Zr3Pd2In (#123), Cd(In) center, substitution level 1/4 / HSE06 (remark: doubtful: it relaxed to a cell whose proportions differ from the given one's by over 8%) / electronic density of states near the Fermi level (within about 0.4 eV): 0.710 states/eV per atom
LaNi2Si2 (P4/nmm), neutral La vacancy, 30-atom cell / HSE06 / electronic density of states near the Fermi level (within about 0.4 eV): 0.425 states/eV per atom
RbCrI3 (100) surface (#12), thickness t = 13.6 Å / HSE12 (remark: doubtful: the cell's symmetry or starting geometry may have kept it from a lower structure) / calculated bandgap energy: 1.9 eV
BiScTe3 (#160), two-dimensional (2D) nanosheet, 1L nanosheet / HSE06+D3 / calculated bandgap energy: 0.9 eV
ordered Cd0.4Zn0.6Te (#8), neutral V(Te) center (site 4 of 5), 30-atom cell, chemical potentials of the pure elements / PBEsol / defect formation enthalpy ΔHf: 2.8 eV
MgV2O4 (I41/amd), Ta substituting for V, 1 in 8 / HSE06 / total spin moment per cell: 2 Bohr magnetons / maximum spin magnetic moment on a single atom: 2.214 Bohr magnetons
Ti2CuAl (#47), neutral Ti(Cu) center, 32-atom supercell / r2SCAN / electronic density of states near the Fermi level (within about 0.4 eV): 0.899 states/eV per atom
Ta6Zn7 (10-11) surface (#166), thickness t = 8.5 Å / r2SCAN+SOC / calculated bandgap energy: 0.0 eV
As4O2Se3S (#8) / HSE06+D3 / hole effective mass (harmonic mean over directions): 0.633 mₑ
TiRu4Ge3 (#47) / r2SCAN / density: 10.09 g/cm^3 / mean nearest-neighbour (NN) spacing: 2.601 Å / a: 3.050 Å / cell length b: 4.237 Å / length of lattice vector c: 8.531 Å / mean bond length at the Ge site for 8-fold coordination: 2.614 Å
Rb2LiRhH6 (11-20) surface (#164), thickness t = 8.9 Å / r2SCAN+D3(BJ) / surface energy per unit area: 0.5 J m-2
K2TaSnO6 (Fm-3m), neutral Sn interstitial, 30-atom cell / HISS / electronic density of states near the Fermi level (within about 0.4 eV): 0.087 states/eV per atom
CsRbAgP (#40) / PBEsol / effective mass of electrons: 0.49 mₑ
ordered Zr0.75Ti0.25S2, two-dimensional (2D) nanosheet / r2SCAN+D3(BJ)-ATM / ionization potential (IP): 6.7 eV
LaNiO6I (11-20) surface (#149), thickness t = 10.4 Å / r2SCAN+rVV10 / calculated bandgap energy: 0.6 eV
ordered In0.5Ga0.5Ag3 (#123) / rVV10 / cell volume per atom: 19 Å3/atom
VGe2 (#180) / HSE06 / cell volume per atom: 14 Å3/atom
La4Cu8Ge2SbP5 (#42) / r2SCAN+SOC (remark: doubtful: it includes the strain energy of another functional's geometry) / mixing enthalpy with respect to P-4m2 La2Cu4GeSb3 and P-4m2 La2Cu4GeP3: 4.114 meV/atom
Rb2TiCl4Br2 (#139), S(Cl) center, substitution level 1/16 / r2SCAN / energy of substitution: 2.6 eV
VMo2CrN4 (#156), neutral v(V) center, 32-atom cell, chemical potentials of the pure elements / r2SCAN (remark: doubtful) / defect formation enthalpy ΔHf: 2.7 eV
ordered PtS0.25Se1.75 (#156), neutral Li(i) center, 36-atom cell, chemical potentials of the pure elements / HSE06+D3(BJ) (remark: doubtful: it includes the strain energy of another functional's geometry) / defect formation enthalpy ΔHf: -1.2 eV
BaNb2O6 (110) surface (#12), thickness t = 10.8 Å / HISS / calculated bandgap energy: 6.2 eV [observed: bulk BaNb2O6 (C2221): band gap 3.84 eV (powder, diffuse reflectance)]
TaMoFe4 (#164) / PBEsol+DMFT / largest local d moment surviving at long times in the paramagnet: 0.507 Bohr magnetons / maximum instantaneous local moment of a d shell: 1.866 Bohr magnetons / mass enhancement factor: 1.555
La5Sn2O12 (#12) / vdW-DF2 / electronic density of states near the Fermi level (within about 0.4 eV): 0.908 states/eV per atom
TiCuAl6 (P4/mmm) / r2SCAN / electronic density of states near the Fermi level (within about 0.4 eV): 0.484 states/eV per atom
La3AuAg3 (Imm2), (100) surface, 5.6 Å film / r2SCAN / mean nearest-neighbour (NN) spacing: 2.944 Å / geometric slab thickness excluding atomic radii: 3.916 Å / shortest interatomic distance: 2.774 Å
Ti2TaGe (110) surface (#123), thickness t = 4.7 Å / MGGAC / electronic density of states near the Fermi level (within about 0.2 eV): 1.084 states/eV per atom
CdNb2O6 (#12) / PBEsol / formation energy per atom: -2.4 eV per atom
NiCu4Al5 (101) surface (#123), thickness t = 8.7 Å / r2SCAN / surface energy per unit area: 1.6 J m-2
CsCdBrCl2 (#123) / PBEsol (remark: doubtful: the cell and its end members may not have kept one structure) / mixing enthalpy with respect to Pm-3m CsCdCl3 and Pm-3m CsCdBr3: 5.660 meV/atom
UNi3Pt2 (Imm2) / HISS (remark: doubtful: the cells may be in different spin or electronic states, so their differences needn't come from the stated change) / electronic density of states near the Fermi level (within about 0.4 eV): 0.648 states/eV per atom
chalcopyrite MgSiP2, Cl(P) center, substitution level 1/32 / AK13 / calculated maximum bandgap in the neighbourhood of the Fermi energy: 1.301 eV / calculated energy gap between occupied and unoccupied states: 0.051 eV [observed: undoped MgSiP2 (chalcopyrite, I-42d): band gap 2.34 eV (UV-vis-NIR transmittance)]